Simulation summary

HfZrO4 in I4_1/a, (110)-oriented surface, 5.3 Å slab by DFT (r2SCAN) → IP 5.27 eV
PtNi3Al4 in R3, Ga_Al (next to 6 Al, 6 Ni and 1 Pt), 25% Ga substitution by DFT-PBE (remark: doubtful) → density of electronic states g(E) within roughly 0.4 eV on either side of the Fermi level 0.284 states/eV per atom
O3-type NaCrS2, (11-20)-oriented surface, 5.3 Å slab by DFT (r2SCAN) → E_vac − E_CBM 3.95 eV
face-centered cubic Ru by DFT-PBE → calculated band gap 0.00 eV; vs observed: Ru (phase not stated): band gap 0 eV (a metal, no gap)
tetragonal perovskite PbVO3, neutral Va_O (1-fold site), 30-atom cell, chemical potentials of the pure elements by DFT (r2SCAN) (remark: doubtful: it includes the strain energy of another functional's geometry) → E_form 4.56 eV
Ga2SeS in P6_3mc, Cl_S, 25% Cl doping, -1.5% biaxial strain in the (0001) plane by PBE+D3(BJ) → lattice parameter along the a axis 3.625 Å, lattice constant c 15.92 Å, mean dopant–neighbour distance over the 3 closest atoms 2.646 Å, per-atom volume change ΔV/V0 0.312 %
Y2ScGaAl2N6 in C2 by PET-OMat-S (machine-learned potential) → maximum zone-centre phonon frequency ω_max of the modelled cell 664.4 1/cm
B20 RuSi by DFT-PBEsol → calculated largest energy gap near the Fermi level 0.225 eV, calculated energy separation between the highest filled and lowest empty states 0.225 eV; vs observed: band gap 0.26 eV (electrical transport)
ferroelectric orthorhombic ZrO2, (100)-oriented surface, 5.3 Å slab by rSCAN (remark: doubtful: a label or description may not fit the structure that was computed) → E_vac − E_CBM 3.52 eV; vs observed: ZrO2 (phase not stated): electron affinity 2.5 eV
Ge3Si3N8 in R3, neutral N_i, 28-atom supercell by DFT (r2SCAN) → calculated energy separation between the highest filled and lowest empty states 1.125 eV
C54 TiSi2 in Fddd, Hf substituting for Ti, 1 in 12 by PET-OMat-S (machine-learned potential) → substitution energy 0.46 eV
Cu2As in P4/nmm, neutral Cu_i, 24-atom supercell by DFT-PBEsol → largest host-atom relaxation distance 0.226 Å
B2PN in P-4m2, Si substituting for B, 6.25% Si by DFT-PBE (remark: doubtful) → net μ_spin per cell 0.181 μB, max. atomic spin moment ms 0.012 μB
TiAs2 in Pnnm, (010)-oriented surface, 9.8 Å slab by PET-MAD-S 1.6 (machine-learned potential) → specific surface energy 0.91 J m-2
WHf2TiO8 in C222 by DFT-PBEsol → volume 12.9 Å³/atom
HfZrTi2N2 in Cmmm by r2SCAN+D3(BJ) → density of electronic states g(E) within roughly 0.4 eV on either side of the Fermi level 0.468 states/eV per atom
NiSi2 in Immm, In_Si, doped at 1 in 16, biaxially strained by +2% in the (110) plane by DFT-PBEsol → lattice parameter along the a axis 3.808 Å, cell length b 3.887 Å, lattice constant c 5.497 Å, mean dopant–neighbour distance over the 4 closest atoms 2.473 Å, per-atom volume change ΔV/V0 1.581 %
NaLuO2 in I41/amd, Li substituting for Na, 1 in 8 by DFT-PBE → lattice parameter along the a axis 4.506 Å, lattice constant c 10.06 Å, mean dopant–neighbour distance over the 4 closest atoms 2.192 Å, per-atom volume change ΔV/V0 -1.024 %
MgCd5SSe2Te3 in Cm by HSE06@PBE → calculated band gap 1.21 eV
ZrGeTe4 in Cmc2_1, (110)-oriented surface, 7.7 Å slab by HSE06@PBE → IP 5.05 eV
IrWO5 in Amm2, (010)-oriented surface, 5.9 Å slab by DFT-PBEsol → work function φ 5.35 eV
AgSi4 in Fmmm, (100)-oriented surface, 9.8 Å slab by SCC-DFTB (tight binding) → specific surface energy 0.47 J m-2
C in Fmmm, two-dimensional structure, 4 ML by DFT (LDA) → work function φ 4.59 eV; vs observed: C (graphene, P63/mmc): work function 4.34 eV (monolayer, film)
In2GaAlP4 in P3m1, (11-20) surface, 6.1 Å film by DFT-PBE → E_vac − E_CBM 4.39 eV
BiSb5S4Te5 in P1, neutral Sb vacancy (site 4 of 5), 30-atom cell, from the pure elements by r2SCAN+D3(BJ) → E_form 1.85 eV
LuScB2S6 in R-3, Y_Lu, substituted fraction x = 1/4 by SCAN → calculated largest energy gap near the Fermi level 2.008 eV, calculated energy separation between the highest filled and lowest empty states 2.008 eV
ScBiO2Se in Cmcm by PBEsol0 → calculated band gap 2.37 eV
CrB-type SrSi in Cmcm, (001) surface, 6.1 Å film by r2SCAN+rVV10 → work function φ 3.11 eV
WMo2Si6 in Immm by DFT-PBEsol → volume 13.3 Å³/atom
Sn3SSe5, sheet by HSEsol (remark: doubtful) → E_vac − E_CBM 4.96 eV
α-W, (111)-oriented surface, 3.6 Å slab by r2SCAN+rVV10 (remark: doubtful: it includes the strain energy of another functional's geometry) → specific surface energy 4.04 J m-2; vs observed: W (bcc, Im-3m): mean surface energy 2.8 J/m²
Cu2CdSnTe2S2 in Fmm2 by PET-OMAD-S (machine-learned potential) → formation enthalpy -0.26 eV per atom